Simulation summary

At the r2SCAN+rVV10 level, hexagonal HgTi2Si2N5 (P-6m2, #187) (remark: the magnetic order is undecided) shows a maximum local moment m_max of 0.10 μB, a net magnetization of 0.03 T, an absolute value of the spin polarization at EF of 7 % and a FM stabilisation energy against the most favourable competing order of 1.5 meV per magnetic atom.

According to r2SCAN meta-GGA, orthorhombic Cu5P2 (Ibam, #72) has an atomic volume of 12.4 Å3/atom.

At the Boltzmann equation in PET-MAD, on a structure that the potential relaxed and DFT didn't level, orthorhombic CsNbTeO6 (Ima2, #46) (temperature: 300) shows a relative coherence contribution to the lattice thermal conductivity at 300 K (BTE, machine-learned potential) of 12 %, a τ_4ph⁻¹/τ_tot⁻¹ for heat-carrying phonons at T = 300 K (machine-learned potential, Boltzmann equation) of 10 % and a Λ at κ_cum/κL = 0.5 (MLP-based phonon BTE, 300 K) of 10.1 nm.

According to HSE06 hybrid DFT, tetragonal Na4Cd2As2O (I4/mmm, #139) has an atomic volume of 20.6 Å3/atom.

At the DFT (PBEsol) level, tetragonal BaNiCuP2 (I-4m2, #119) shows a magnetic moment of 0.00 μ_B/atom.

At the DFT (PBEsol) level, hexagonal TiP (P63/mmc, #194) shows an atomic volume of 15.3 Å3/atom.

According to r2SCAN+rVV10, tetragonal CaCuTeF (P4/nmm, #129) has a crystallographic density Dx of 5.62 g/cm^3, an E_compound − E_competing phases of 42 meV per atom and a cohesion energy of 4.51 eV per atom.

At the r2SCAN+rVV10 level, YNiRh2Si2 (Imma) shows a crystallographic density Dx of 7.63 g/cm^3, an E_compound − E_competing phases of 10 meV per atom, a cohesion energy of 6.10 eV per atom and a DOS(EF) of 0.32 per eV per atom.

According to r2SCAN meta-GGA, orthorhombic Rb2TiNF3 (Imm2, #44) has a magnetic moment of 0.00 μ_B/atom.

When AgFeS2 (I-42d) is measured, the band gap is 0.88 eV (nanostructure, optical measurements on nanowire ensembles). At the r2SCANh level, chalcopyrite-type AgFeS2 shows an energy gap at the r²SCANh level of 1.66 eV and a r²SCANh direct–fundamental gap difference of 0.28 eV.

At the r2SCAN+rVV10 level, monoclinic In4Te4SeS (Pc, #7) shows an E_f of -0.49 eV per atom.

According to r2SCAN+rVV10, trigonal Lu2PI2 (P-3m1, #164) has a crystallographic density Dx of 7.37 g/cm^3, an E_compound − E_competing phases of -99 meV per atom, a cohesion energy of 4.77 eV per atom and a DOS(EF) of 0.25 per eV per atom.